Simulation summary

DFT (LDA) run on layered hexagonal ZnO, held flat, with Sn substituted on 2.08% of cation sites and 2.08% of cation sites left vacant for charge compensation, zero stress, one Zn₄₆SnO₄₈ special quasirandom structure (SQS) (remark: not checked against measurements) finished: lattice parameter a = 3.370 Å, c = 4.449 Å
DFT-r2SCAN run on wurtzite ZnS with Ca on 25% of the cation sites, stress-free, one quasi-random Zn36Ca12S48 cell (remark: not checked against measurements) finished: lattice parameter a = 3.989 Å, c = 6.309 Å
DFT-PBEsol run on held-flat layered hexagonal Al₀.₇₅Sc₀.₂₅N with O on the anion sublattice (6.25% of sites) and compensating vacancies on the cation sublattice (2.08% of sites), εxx = εyy = -1% referred to the wurtzite phase's (0001) plane, one SQS realization, Al₃₅Sc₁₂N₄₅O₃ (remark: not checked against measurements) finished: lattice parameter a = 3.196 Å, c = 4.497 Å
r²SCAN+rVV10 run on zinc blende AlN with Ga on 8.33% of the cation sites and La on 8.33% of the cation sites, stress-free, one quasi-random Al40Ga4La4N48 cell (remark: not checked against measurements) finished: lattice parameter a = 4.473 Å
DFT (LDA) run on Zn/Sn co-substituted wurtzite GaN with cation-site fractions of 25% Zn and 25% Sn, zero stress, one Ga₂₄Zn₁₂Sn₁₂N₄₈ special quasirandom structure (SQS) (remark: not checked against measurements) finished: lattice parameter a = 3.247 Å, c = 5.280 Å
DFT-r2SCAN run on Ga-doped polar orthorhombic Hf₀.₂₅Zr₀.₇₅O₂ (Pca2₁) with Ga on 6.25% of cation sites and charge-compensating vacancies on 1.56% of O sites, zero stress, one Zr₂₃Hf₇Ga₂O₆₃ special quasirandom structure (SQS) (remark: not checked against measurements) finished: lattice parameter a = 5.273 Å, lattice constant b = 5.051 Å, c = 5.084 Å
DFT (LDA) run on AlN in the flat-layer P6_3/mmc-type hexagonal structure (planarity imposed), with Ca on 8.33% and Zr on 8.33% of cation sites, εxx = εyy = +2% referred to the wurtzite phase's (0001) plane, one SQS realization, Al₄₀Ca₄Zr₄N₄₈ (remark: not checked against measurements) finished: lattice parameter a = 3.253 Å, c = 4.394 Å
r²SCAN+rVV10 run on zinc blende ZnO with Sc on 12.5% of the cation sites and compensating vacancies on 6.25% of the cation sites, stress-free, one quasi-random Zn39Sc6O48 cell finished: lattice parameter a = 4.533 Å
DFT (LDA) run on AlN in the flat-layer P6_3/mmc-type hexagonal structure (planarity imposed), with Be on 8.33% and Hf on 8.33% of cation sites, zero stress, one Al₄₀Be₄Hf₄N₄₈ special quasirandom structure (SQS) (remark: not checked against measurements) finished: lattice parameter a = 3.285 Å, c = 4.186 Å
r²SCAN+rVV10 run on Pca2₁ HfO₂ with Al on 3.12% and P on 3.12% of the cation sites, zero stress, one Hf₃₀AlPO₆₄ special quasirandom structure (SQS) (remark: not checked against measurements; a more distorted form of the stress-free polar phase is lower) finished: lattice parameter a = 5.244 Å, lattice constant b = 5.010 Å, c = 5.041 Å
DFT (LDA) run on rock-salt MgO with 4 Cd for Mg in 16 formula units, one quasi-random cell, stress-free, space group P1, pseudocubic axes a ≤ b ≤ c (remark: not checked against measurements) finished: lattice parameter a = 4.307 Å, lattice parameter b = 4.307 Å, lattice constant c = 4.315 Å, cell volume per formula unit = 20.01 Å³, greatest deviation of any interaxial angle from 90° = 0.4 degrees
DFT (LDA) run on Cr-doped layered hexagonal GaN (4.17% of cation sites, layers held flat), zero stress, one Ga₄₆Cr₂N₄₈ special quasirandom structure (SQS) (remark: not checked against measurements) finished: lattice parameter a = 3.287 Å, c = 4.636 Å
r²SCAN+rVV10 run on layered hexagonal (held flat) AlN with Y on 8.33% of the cation sites, clamped to the wurtzite phase's (0001) plane at -1% biaxial strain, one quasi-random Al44Y4N48 cell (remark: not checked against measurements) finished: lattice parameter a = 3.135 Å, c = 4.587 Å
DFT (LDA) run on perovskite BaTiO₃ with 4 Ba replaced by Na and 4 Ti by Ta in a supercell of 8 formula units, one SQS supercell, zero stress, Cc symmetry, apc ≤ bpc ≤ cpc (remark: not checked against measurements) finished: lattice parameter a = 3.927 Å, lattice parameter b = 3.947 Å, lattice constant c = 3.947 Å, cell volume per formula unit = 61.17 Å³, mean interoctahedral B–X–B bond angle = 174.7 degrees, greatest deviation of any interaxial angle from 90° = 0.2 degrees
r²SCAN+rVV10 run on Tm-doped polar orthorhombic Hf₀.₅Zr₀.₅O₂ (Pca2₁) with Tm on 6.25% of cation sites and charge-compensating vacancies on 1.56% of O sites, zero stress, one Hf₁₅Zr₁₅Tm₂O₆₃ special quasirandom structure (SQS) (remark: not checked against measurements) finished: lattice parameter a = 5.259 Å, lattice constant b = 5.052 Å, c = 5.088 Å
DFT-r2SCAN run on Rh₂Si in Pnma, Co₂Si-type, b < a < c finished: lattice parameter a = 5.464 Å, lattice parameter b = 3.922 Å, lattice constant c = 7.359 Å; vs experiment: a = 5.41, b = 3.93, c = 7.38 Å (X-ray diffraction, on the paper's own axes)
DFT-r2SCAN run on zinc blende Al0.67Sc0.33N with As on 2.08% of the anion sites, stress-free, one quasi-random Al32Sc16N47As cell (remark: not checked against measurements) finished: lattice parameter a = 4.562 Å
DFT (LDA) run on perovskite-phase BaZrO₃ with 1 yttrium and 1 niobium co-substituted for zirconium in every 8 formula units, most favorable arrangement found, cell and ions relaxed, space group P4/m, referred to pseudo-cubic axes a ≤ b ≤ c (remark: not checked against measurements) finished: lattice parameter a = 4.138 Å, lattice parameter b = 4.138 Å, lattice constant c = 4.175 Å, cell volume per formula unit = 71.48 Å³, mean interoctahedral B–X–B bond angle = 170.8 degrees
DFT-r2SCAN run on zinc blende Al0.75Sc0.25N with Mg on 4.17% of the cation sites and Hf on 4.17% of the cation sites, stress-free, one quasi-random Al32Sc12Hf2Mg2N48 cell (remark: not checked against measurements) finished: lattice parameter a = 4.533 Å
DFT-HSE06 run on wurtzite AlN with Ca on 25% of the cation sites and Sn on 25% of the cation sites, stress-free, one quasi-random Al24Ca12Sn12N48 cell (remark: not checked against measurements) finished: lattice parameter a = 3.372 Å, c = 5.317 Å
DFT-HSE06 run on Na/In co-substituted wurtzite ZnO with cation-site fractions of 16.7% Na and 16.7% In, zero stress, one Zn₃₂Na₈In₈O₄₈ special quasirandom structure (SQS) (remark: not checked against measurements) finished: lattice parameter a = 3.366 Å, c = 5.317 Å
r²SCAN+rVV10 run on rock salt GaN with P on 2.08% of the anion sites, no applied stress or strain, modeled with a Ga₄₈PN₄₇ cell (remark: not checked against measurements) finished: lattice parameter a = 4.233 Å
DFT-r2SCAN run on zinc blende AlN with Sr on 8.33% of the cation sites and Zr on 8.33% of the cation sites, stress-free, one quasi-random Al40Sr4Zr4N48 cell (remark: not checked against measurements) finished: lattice parameter a = 4.511 Å
DFT-PBEsol run on Pca2₁ HfO₂ with Mg on 6.25% and Nb on 12.5% of the cation sites, zero stress, one Hf₂₆Nb₄Mg₂O₆₄ special quasirandom structure (SQS) (remark: not checked against measurements) finished: lattice parameter a = 5.217 Å, lattice constant b = 4.991 Å, c = 5.027 Å
r²SCAN+rVV10 run on Ge-doped rocksalt ZnO with Ge on 4.17% of cation sites and charge-compensating cation vacancies on 4.17%, zero stress, one Zn₄₄Ge₂O₄₈ special quasirandom structure (SQS) (remark: not checked against measurements) finished: lattice parameter a = 4.248 Å
r²SCAN+rVV10 run on layered hexagonal (held flat) AlN with Mg on 25% of the cation sites and Hf on 25% of the cation sites, with the dopants filling adjacent basal planes in turn, no applied stress or strain, modeled with an Al₂₄Mg₁₂Hf₁₂N₄₈ cell (remark: not checked against measurements) finished: lattice parameter a = 3.533 Å, c = 4.246 Å
r²SCAN+rVV10 run on La-doped rocksalt ZnO with La on 12.5% of cation sites and charge-compensating cation vacancies on 6.25%, zero stress, one Zn₃₉La₆O₄₈ special quasirandom structure (SQS) (remark: not checked against measurements) finished: lattice parameter a = 4.394 Å
r²SCAN+rVV10 run on zinc blende Zn₀.₆₇Mg₀.₃₃O doped with In on 8.33% of cation sites, charge-compensated by cation vacancies on 4.17% of cation sites, zero stress, one Zn₂₆Mg₁₆In₄O₄₈ special quasirandom structure (SQS) (remark: not checked against measurements) finished: lattice parameter a = 4.582 Å
r²SCAN+rVV10 run on Zn-substituted rocksalt MgO (2 Zn_Mg per 16-f.u. cell), one quasi-random cell, stress-free, space group Fmmm, pseudocubic axes a ≤ b ≤ c (remark: not checked against measurements) finished: lattice parameter a = 4.196 Å, lattice parameter b = 4.197 Å, lattice constant c = 4.197 Å, cell volume per formula unit = 18.47 Å³
DFT-PBEsol run on Pca2₁ HfO₂ with Ba on 3.12% and W on 3.12% of the cation sites, zero stress, one Hf₃₀BaWO₆₄ special quasirandom structure (SQS) (remark: not checked against measurements) finished: lattice parameter a = 5.251 Å, lattice constant b = 5.044 Å, c = 5.070 Å
DFT-PBEsol run on (111)-oriented SrZrO₃/BaZrO₃ perovskite superlattice, 1 and 1 cation planes in turn, stress-free, space group Pmn21, pseudocubic axes a ≤ b ≤ c (remark: not checked against measurements) finished: lattice parameter a = 4.123 Å, lattice parameter b = 4.142 Å, lattice constant c = 4.142 Å, cell volume per formula unit = 70.75 Å³, mean interoctahedral B–X–B bond angle = 161.7 degrees, greatest deviation of any interaxial angle from 90° = 0.1 degrees
DFT-PBEsol run on GaN in the flat-layer P6_3/mmc-type hexagonal structure (planarity imposed), with Sr on 4.17% and Ge on 4.17% of cation sites, zero stress, one Ga₄₄Sr₂Ge₂N₄₈ special quasirandom structure (SQS) (remark: not checked against measurements) finished: lattice parameter a = 3.349 Å, c = 4.716 Å